When digold sulfide (Pn-3m) is calculated with HSE06, the lattice constant a is 5.304 Å, the density is 9.483 g/cm³, the mean distance to the nearest neighbour is 2.297 Å, the shortest distance from S to its first shell of neighbours is 2.297 Å and the longest distance from S to its first shell of neighbours is 2.297 Å. In experiments on it, a = 5.021 Å (diffraction) and the density is 11 g/cm³ (cubic, 298 K).
We ran AM05 on CaPdAlSi2 (I-4m2) and found that its density of states within about 0.2 eV of the Fermi level is 0.218 states/eV per atom.
When Ca2CdAsSb (Cmc21) is calculated with r2SCAN, the volume is 28.0 Å³/atom.
We ran PET-OMAD-S (machine-learned potential) on TaGe (P-6m2) and found that its volume is 16.4 Å³/atom.
When Mg2HgZnSe4 (P3m1) is calculated with PBEsol, the elastic Debye temperature is 203.6 K.
When Mo2Ru3Ni (P-6m2) is calculated with PBEsol, the elastic constant C13 is 185.8 GPa, the elastic constant C33 is 501.2 GPa, the elastic constant C44 is 110.7 GPa, the largest spin moment on one atom is 0.232 μB, the Poisson's ratio (Hill average) is 0.319 and the longitudinal speed of sound in a polycrystal is 6.264 km/s.
We ran PBEsol on BaLaCoO4 (I4mm) and found that its elastic constant C13 is 86.31 GPa, its elastic constant C33 is 118.8 GPa, its elastic constant C44 is 65.81 GPa, its largest spin moment on one atom is 1.887 μB, its Poisson's ratio (Hill average) is 0.291 and its longitudinal speed of sound in a polycrystal is 5.325 km/s.
We ran WC on NaZrRhSn (F-43m) and found that its volume is 17.9 Å³/atom.
We ran r2SCAN on NiAl5 (C2/m) and found that its electron-phonon coupling constant λ is 0.350 and its electrons' mean free path at 300 K is 13.12 nm.
We ran r2SCAN on Y4Rh4Pb3Si (I4mm) and found that its density of states within about 0.4 eV of the Fermi level is 0.692 states/eV per atom, its highest zone-centre vibration of the computed cell is 286.7 cm⁻¹ and its energy of mixing from YRhSi and YRhPb in the P4/nmm structure is 40.42 meV/atom.
When Ag2ZnSiSe2S2 (Pc) is calculated with PET-OMat-S+D3(BJ) (machine-learned potential), the bulk modulus is 62 GPa.
We ran r2SCAN on Zr2CrN (R-3m) (remark: without LO-TO splitting) and found that its highest zone-center phonon frequency is 490 cm-1.